DFT results

Calculations on CdMn3Te4 in P-3m1 (spins ferromagnetic) with DFT (PBEsol) yield a density of states within about 0.4 eV of the Fermi energy of 0.629 states/eV per atom, a spin polarization around the Fermi energy of -2.74 % and a largest atomic spin magnetic moment of 4.040 μ_B. With SevenNet-0 (machine-learned potential), we obtain for Al2GaBNP3 in Amm2 a formation energy of -0.45 eV per atom. With DFT (PBEsol), we obtain for Mg3Zn5O8 in No. 156 (+1% (11-20) biaxial strain) a CBM effective mass of 0.24 m0. Calculations on CsGeI3 in R3m with PET-OMat-S (machine-learned potential) yield a formation energy of -0.97 eV per atom. As measured, BaZrO3 (Pm-3m) has a volume of 14.73 Å³/atom (diffraction). Calculations on cubic barium zirconate with DFT-LDA yield a mean atomic volume of 14.3 Å^3/atom. With LDA (VWN), we obtain for IrAl6 in I4/mmm a density of states within about 0.2 eV of the Fermi energy of 0.344 states/eV per atom. With DFT (PBEsol), we obtain for WMo2N3 in No. 36 (under 5 GPa pressure) a mean atomic volume of 9.7 Å^3/atom. With DFT (PBEsol), we obtain for marcasite-type RuAs2 in Pnnm an incompressibility of 170 GPa.